DFT results

Q: What does PBEsol give for rhombohedral B₂PSb [R3m] (+1% axial strain in the [0001] direction) (remark: doubtful: the gap is so narrow that the bands may be crossed or inverted)?
A: The calculated smallest direct gap is 1.010 eV.

Task: estimate the HSE06 result for Li3Tl [Fm-3m] (at 1.5 GPa).
Answer: volume 17.4 Å³ per atom
Experimentally, Li3Tl (Fm-3m) at ambient pressure has a volume of 18.55 Å³/atom (diffraction).

Q: What does PBEsol give for monoclinic CsKSn₂O₃ [C2]?
A: The static permittivity is 10.4.

Q: What does r2SCAN give for rhombohedral SrPtCuZn [R3m]?
A: The density of states within about 0.2 eV of the Fermi level is 0.355 states/eV per atom, the mean Fermi velocity is 6.585 10⁵ m/s, the Drude plasma energy (mean over directions) is 4.933 eV, the Drude plasma energy (in the basal plane) is 5.723 eV, the resistivity times mean free path, ρλ (mean over directions) is 16.37 10⁻¹⁶ Ω m² and the resistivity times mean free path, ρλ (in the basal plane) is 12.60 10⁻¹⁶ Ω m².

Task: estimate the TPSS result for cubic Be₅Co [F4̄3m].
Answer: volume 8.0 Å³ per atom

Q: What does PET-OMAD-S (machine-learned potential) give for tetragonal LiScPd₂ [P4/mmm]?
A: The volume is 15.2 Å³ per atom.

Task: estimate the r2SCAN result for orthorhombic RhCu₃ [Cmmm].
Answer: volume 12.2 Å³ per atom

Task: estimate the r²SCAN+rVV10 result for cubic Mg₂NiAg [Fm3̄m].
Answer: density of states within about 0.2 eV of the Fermi level 0.419 states/eV per atom, mean Fermi velocity 8.165 10⁵ m/s, Drude plasma energy (mean over directions) 7.125 eV and resistivity times mean free path, ρλ (mean over directions) 8.531 10⁻¹⁶ Ω m²